Computed values

Ba2Mg2As2O in I4/mmm was studied in DFT-PBEsol, where its calculated band gap equals 0.24 eV.
In experiments on MgSiP2 (I-42d), the band gap is 2.2 eV. Within LDA+SOC, chalcopyrite magnesium silicon diphosphide is found to have a calculated band gap of 1.21 eV.
V4CuZn in P4/mmm was studied in rSCAN, where its calculated band gap equals 0.00 eV.
Within HISS+SOC, In2Al5P7 in I-4m2 (cell parameters taken from In2Al5As7) is found to have a calculated band gap of 2.53 eV.
Al3PSb2 in I-4m2 (at 1.5 GPa) was studied in HSE12s, where its calculated band gap equals 1.44 eV.
manganese fluorotitanate (MnTiF6) in R-3 (cell parameters taken from MnNiF6) was studied in BLYP, where its calculated band gap equals 1.28 eV.
In the lab, Cd3ZnO4 (alloy, Fm-3m) shows an optical gap of 2.8 eV. Within DFT-HSE06, Cd3ZnO4 in Cmmm is found to have a calculated band gap of 0.88 eV.
Pb3Sn2S2Se3 in R3m was studied in DFT-PBEsol, where its calculated band gap equals 0.00 eV.
Within DFT-PBEsol, Li2BF5 in I41/amd is found to have a calculated band gap of 7.72 eV.
KNaAu2Te2 in Amm2 was studied in GW (G₀W₀@HSE06), where its calculated band gap equals 2.62 eV.
Cd2GeSiAs4 in I-4 (6 GPa) was studied in DFT-HSE06, where its calculated band gap equals 1.45 eV.
ZrAuGa in P6_3/mmc was studied in DFT (LDA), where its calculated band gap equals 0.00 eV.
Within GW (G₀W₀@r²SCAN), Cs4AuAgAs2 in C2/m is found to have a calculated band gap of 1.74 eV.
half-Heusler LuNiSb in F-43m (2 GPa) was studied in DFT-HSE06, where its calculated band gap equals 0.38 eV.
Y5Mg in P-6m2 was studied in HSEsol+SOC, where its calculated band gap equals 0.00 eV.
Within DFT-HSE06, TlCd2BO3BrCl in R3 is found to have a calculated band gap of 4.21 eV.
rubidium monogermanide (RbGe) in P-62m was studied in evGW0@PBEsol, where its calculated band gap equals 2.31 eV.
Within MN15-L, rhombohedral barium bismuth oxide (remark: doubtful: the cell's symmetry or starting geometry may have kept it from a lower structure) is found to have a calculated band gap of 0.44 eV.
Sc4P3Se in Pm-3m (cell parameters taken from Sc4As3Se) was studied in DFT (LDA), where its calculated band gap equals 0.00 eV.
PdPtF6 in R-3 (+1% uniaxial strain along [0001], other dimensions held) was studied in OFR2, where its calculated band gap equals 0.00 eV.
Within TASK, InSi2HS in P3m1 is found to have a calculated band gap of 2.69 eV.
PbBrI in R-3m (biaxially strained by -1% in the (0001) plane) was studied in HSE12s, where its calculated band gap equals 2.71 eV.
Within DFT (LDA), VRuCo2 in P4/mmm is found to have a calculated band gap of 0.00 eV.
Bi3SbO2Te4 in Cm was studied in DFT-HSE06, where its calculated band gap equals 1.05 eV.